Calculated properties

Task: estimate the GGA-PBEsol result for CrTi$_{2}$HfN$_{4}$ (Pmmm, orthorhombic) (+2% biaxial strain in the (001) plane).
Answer: lattice constant a 3.086 angstrom, b lattice parameter 4.381 angstrom, unit cell dimension c 5.884 angstrom, volumetric mass density 7.979 g/cm³, average nearest-neighbor distance 2.105 angstrom and shortest center-to-vertex distance in the Ti coordination polyhedron 2.076 angstrom

Q: What does LDA give for ordered In$_{1.5}$Ga$_{0.5}$O$_{3}$ (R3, rhombohedral)?
A: The lattice constant a is 5.346 angstrom, the unit cell dimension c is 14.08 angstrom, the volumetric mass density is 7.293 g/cm³ and the average nearest-neighbor distance is 2.030 angstrom.

Q: What does GGA-PBE give for ordered Sn$_{0.5}$Ge$_{0.5}$ (I$\bar{4}$m2, tetragonal) (-1% biaxial strain in the (110) plane)?
A: The lattice constant a is 5.543 angstrom, the unit cell dimension c is 3.050 angstrom, the volumetric mass density is 6.783 g/cm³, the average nearest-neighbor distance is 2.874 angstrom, the shortest center-to-vertex distance in the Ge coordination polyhedron is 2.874 angstrom and the largest Ge–ligand distance in the first coordination shell is 3.050 angstrom.

Q: What does GGA-PBE give for TiGeSi (C2/c, monoclinic) (+0.5% uniaxial strain along [100])?
A: The lattice constant a is 4.958 angstrom, the b lattice parameter is 8.464 angstrom, the unit cell dimension c is 4.998 angstrom, the volumetric mass density is 5.410 g/cm³, the average nearest-neighbor distance is 2.590 angstrom and the shortest center-to-vertex distance in the Si coordination polyhedron is 2.581 angstrom.

Task: estimate the GGA-PBE result for HfMoN$_{2}$ (P$\bar{6}$m2, hexagonal) (-3% biaxial strain in the (0001) plane).
Answer: lattice constant a 3.530 angstrom, unit cell dimension c 4.510 angstrom, volumetric mass density 10.32 g/cm³, average nearest-neighbor distance 2.038 angstrom, shortest center-to-vertex distance in the N coordination polyhedron 2.038 angstrom and largest N–ligand distance in the first coordination shell 2.255 angstrom

Q: What does GGA-PBEsol give for ordered PbS$_{0.2}$Te$_{0.8}$ (I4/mmm, tetragonal) (-1% biaxial strain in the (001) plane)?
A: The lattice constant a is 4.450 angstrom, the unit cell dimension c is 31.69 angstrom, the volumetric mass density is 8.351 g/cm³, the average nearest-neighbor distance is 3.086 angstrom, the shortest center-to-vertex distance in the Te coordination polyhedron is 3.152 angstrom and the largest Te–ligand distance in the first coordination shell is 3.302 angstrom.

Q: What does GGA-PBE give for cubic perovskite SrNbO$_{3}$ (Pm$\bar{3}$m, cubic)?
A: The lattice constant a is 4.063 angstrom, the volumetric mass density is 5.658 g/cm³, the average nearest-neighbor distance is 2.200 angstrom, the shortest center-to-vertex distance in the Sr coordination polyhedron is 2.873 angstrom and the largest Sr–ligand distance in the first coordination shell is 2.873 angstrom.
Measurements on it find a = 4.02 Å (cubic perovskite).

Q: What does GGA-PBEsol give for TaNbC (P3m1, trigonal) (-3% biaxial strain in the (11-20) plane)?
A: The lattice constant a is 3.049 angstrom, the unit cell dimension c is 4.786 angstrom, the volumetric mass density is 12.02 g/cm³, the average nearest-neighbor distance is 2.122 angstrom, the shortest center-to-vertex distance in the Ta coordination polyhedron is 2.120 angstrom and the largest Ta–ligand distance in the first coordination shell is 2.174 angstrom.

Q: What does LDA give for LuNbO$_{2}$Se$_{2}$ (P$\bar{4}$m2, tetragonal) (at 4 GPa)?
A: The lattice constant a is 3.454 angstrom, the unit cell dimension c is 8.736 angstrom, the volumetric mass density is 7.293 g/cm³, the average nearest-neighbor distance is 2.230 angstrom, the shortest center-to-vertex distance in the Se coordination polyhedron is 2.410 angstrom and the largest Se–ligand distance in the first coordination shell is 2.410 angstrom.

Q: What does GGA-PBE give for K$_{6}$CdTe$_{4}$ (P6$_{3}$mc, hexagonal)?
A: The lattice constant a is 11.16 angstrom, the unit cell dimension c is 8.509 angstrom, the volumetric mass density is 3.102 g/cm³ and the average nearest-neighbor distance is 3.246 angstrom.

Task: estimate the GGA-PBEsol result for Pb2ZrTiO6 (P4/mmm) (at 5 GPa).
Answer: lattice constant a 4.012 angstrom, unit cell dimension c 7.951 angstrom, volumetric mass density 8.427 g/cm³, average nearest-neighbor distance 2.123 angstrom, shortest center-to-vertex distance in the Ti coordination polyhedron 1.896 angstrom and largest Ti–ligand distance in the first coordination shell 2.006 angstrom

Task: estimate the PBE+D3(BJ) result for rhombohedral S1 Sb2 Se1 Te1 (No. 160) (biaxial ε_∥ = -1.5%, (0001) plane).
Answer: lattice constant a 3.997 angstrom, unit cell dimension c 28.68 angstrom, volumetric mass density 6.052 g/cm³, average nearest-neighbor distance 2.857 angstrom, shortest center-to-vertex distance in the Te coordination polyhedron 2.940 angstrom and largest Te–ligand distance in the first coordination shell 2.940 angstrom

Q: What does GGA-PBEsol give for ordered Ta$_{0.5}$Nb$_{0.5}$Cr$_{2}$ (F$\bar{4}$3m, cubic)?
A: The lattice constant a is 6.859 angstrom, the volumetric mass density is 9.917 g/cm³ and the average nearest-neighbor distance is 2.565 angstrom.

Q: What does r²SCAN give for TiTaC$_{2}$ (C2/m, monoclinic) (+2.25% uniaxial strain along [001])?
A: The lattice constant a is 10.29 angstrom, the b lattice parameter is 3.106 angstrom, the unit cell dimension c is 5.514 angstrom, the volumetric mass density is 9.689 g/cm³, the average nearest-neighbor distance is 2.192 angstrom and the shortest center-to-vertex distance in the C coordination polyhedron is 2.185 angstrom.

Q: What does GGA-PBEsol give for orthorhombic yttrium chromite (-1.5% biaxial strain in the (001) plane) (remark: not the ground state)?
A: The lattice constant a is 5.442 angstrom, the b lattice parameter is 7.378 angstrom, the unit cell dimension c is 5.275 angstrom, the volumetric mass density is 5.923 g/cm³, the average nearest-neighbor distance is 2.011 angstrom and the shortest center-to-vertex distance in the O coordination polyhedron is 1.943 angstrom.
As measured, YCrO3 (orthorhombic distorted perovskite, Pnma) has a = 5.512, b = 7.535, c = 5.246 Å (ceramic, 300 K, Pnma setting, powder XRD, on the paper's own axes). As measured, unstrained YCrO3 (perovskite, Pnma) has a density of 5.746 g/cm³ (from unit-cell volume).

Task: estimate the GGA-PBE result for ordered InGa$_{0.5}$Al$_{0.5}$O$_{3}$ (R3, rhombohedral).
Answer: lattice constant a 5.260 angstrom, unit cell dimension c 13.79 angstrom, volumetric mass density 6.367 g/cm³ and average nearest-neighbor distance 1.974 angstrom

Task: estimate the PBE+D3(BJ) result for W2S3Se (P3m1).
Answer: lattice constant a 3.183 angstrom, unit cell dimension c 12.28 angstrom, volumetric mass density 8.366 g/cm³ and average nearest-neighbor distance 2.430 angstrom

Q: What does GGA-PBEsol give for delta′-dititanium nitride (I4$_{1}$/amd, tetragonal)?
A: The lattice constant a is 4.106 angstrom, the unit cell dimension c is 8.775 angstrom, the volumetric mass density is 4.926 g/cm³, the average nearest-neighbor distance is 2.030 angstrom, the shortest center-to-vertex distance in the N coordination polyhedron is 2.030 angstrom and the largest N–ligand distance in the first coordination shell is 2.060 angstrom.
In experiments on it, a = 4.226, c = 8.452 Å (tetragonal ordered, annealed at 800 K). In experiments on Ti2N (P42/mnm), the density is 4.913 g/cm³ (X-ray density).

Task: estimate the GGA-PBEsol result for an atomically thin sheet of HfTaSe$_{2}$Te$_{2}$ (+1% uniaxial strain along a shortest lattice vector).
Answer: lattice constant a 3.688 angstrom, b lattice parameter 6.325 angstrom, average nearest-neighbor distance 2.670 angstrom, vertical distance between the top and bottom atoms 3.431 angstrom, shortest center-to-vertex distance in the Se coordination polyhedron 2.597 angstrom and largest Se–ligand distance in the first coordination shell 2.630 angstrom

Task: estimate the GGA-PBEsol result for In3Ga2PAs4 (R3m).
Answer: lattice constant a 4.155 angstrom, unit cell dimension c 51.05 angstrom, volumetric mass density 5.316 g/cm³ and average nearest-neighbor distance 2.513 angstrom

Task: estimate the GGA-PBE result for AgCuIn$_{2}$Se$_{4}$ (C2, monoclinic).
Answer: lattice constant a 8.503 angstrom, b lattice parameter 12.02 angstrom, unit cell dimension c 6.013 angstrom, volumetric mass density 5.478 g/cm³ and average nearest-neighbor distance 2.529 angstrom

Q: What does GGA-PBEsol give for Ba$_{2}$ScNbO$_{6}$ (Pmm2, orthorhombic)?
A: The lattice constant a is 4.084 angstrom, the b lattice parameter is 8.224 angstrom, the unit cell dimension c is 4.137 angstrom, the volumetric mass density is 6.076 g/cm³, the average nearest-neighbor distance is 2.138 angstrom and the largest O–ligand distance in the first coordination shell is 2.187 angstrom.

Task: estimate the PBE+U result for Co$_{2}$NbOsO$_{7}$ (Cc, monoclinic).
Answer: lattice constant a 10.46 angstrom, b lattice parameter 10.59 angstrom, unit cell dimension c 7.128 angstrom and cell angle beta (conventional cell) 132.9 deg

Task: estimate the r²SCAN+D3(BJ) result for ordered Bi$_{2}$S$_{1.5}$Te$_{1.5}$ (C2/m, monoclinic) (at 3 GPa).
Answer: lattice constant a 19.95 angstrom, b lattice parameter 4.131 angstrom, unit cell dimension c 7.040 angstrom, volumetric mass density 7.552 g/cm³, average nearest-neighbor distance 2.829 angstrom and mean first-shell distance at the Bi site 2.904 angstrom

Task: estimate the GGA-PBEsol result for ordered SrZr$_{0.5}$Ti$_{0.5}$O$_{3}$ (Amm2, orthorhombic).
Answer: lattice constant a 7.941 angstrom, b lattice parameter 5.730 angstrom, unit cell dimension c 5.792 angstrom, volumetric mass density 5.171 g/cm³ and average nearest-neighbor distance 2.063 angstrom

Q: What does LDA give for ordered LiCl$_{0.5}$I$_{0.5}$ (R$\bar{3}$m, rhombohedral) (-3.6% biaxial strain in the (10-10) plane)?
A: The lattice constant a is 3.910 angstrom, the unit cell dimension c is 17.95 angstrom, the volumetric mass density is 3.824 g/cm³, the average nearest-neighbor distance is 2.573 angstrom, the shortest center-to-vertex distance in the Cl coordination polyhedron is 2.501 angstrom and the largest Cl–ligand distance in the first coordination shell is 2.705 angstrom.

Task: estimate the GGA-PBEsol result for TaSi$_{3}$C$_{4}$ (Pm, monoclinic) (at 3 GPa).
Answer: lattice constant a 5.254 angstrom, b lattice parameter 2.800 angstrom, unit cell dimension c 6.603 angstrom, volumetric mass density 5.580 g/cm³ and average nearest-neighbor distance 1.776 angstrom

Q: What does GGA-PBEsol give for ordered Sn$_{0.5}$GeSi$_{1.5}$N$_{4}$ (C2/m, monoclinic) (+2.4% uniaxial strain along [100])?
A: The lattice constant a is 10.19 angstrom, the b lattice parameter is 5.696 angstrom, the unit cell dimension c is 5.788 angstrom, the volumetric mass density is 5.582 g/cm³, the average nearest-neighbor distance is 1.865 angstrom and the shortest center-to-vertex distance in the Si coordination polyhedron is 1.797 angstrom.

Task: estimate the GGA-PBEsol result for InAgBr2 (R3m) (at 4 GPa).
Answer: lattice constant a 3.649 angstrom, unit cell dimension c 27.55 angstrom, volumetric mass density 5.996 g/cm³, average nearest-neighbor distance 2.645 angstrom, shortest center-to-vertex distance in the Ag coordination polyhedron 2.496 angstrom and largest Ag–ligand distance in the first coordination shell 2.645 angstrom

Q: What does GGA-PBE give for Sn$_{3}$Ge$_{8}$Si$_{3}$ (Cm, monoclinic) (+0.75% uniaxial strain along [001])?
A: The lattice constant a is 13.77 angstrom, the b lattice parameter is 4.138 angstrom, the unit cell dimension c is 12.63 angstrom, the volumetric mass density is 4.741 g/cm³, the average nearest-neighbor distance is 2.498 angstrom and the shortest center-to-vertex distance in the Sn coordination polyhedron is 2.591 angstrom.

Task: estimate the GGA-PBEsol result for ordered HfGe$_{0.5}$Si$_{0.5}$O$_{4}$ (I$\bar{4}$, tetragonal).
Answer: lattice constant a 4.788 angstrom, unit cell dimension c 10.44 angstrom, volumetric mass density 8.127 g/cm³, average nearest-neighbor distance 1.787 angstrom, shortest center-to-vertex distance in the Hf coordination polyhedron 2.097 angstrom and largest Hf–ligand distance in the first coordination shell 2.283 angstrom

Q: What does PBE+D3(BJ) give for NbPtSe$_{2}$Te$_{2}$ (P2/m, monoclinic)?
A: The lattice constant a is 5.792 angstrom, the b lattice parameter is 3.685 angstrom, the unit cell dimension c is 6.739 angstrom, the volumetric mass density is 8.104 g/cm³, the average nearest-neighbor distance is 2.632 angstrom and the cell angle beta (conventional cell) is 92.64 deg.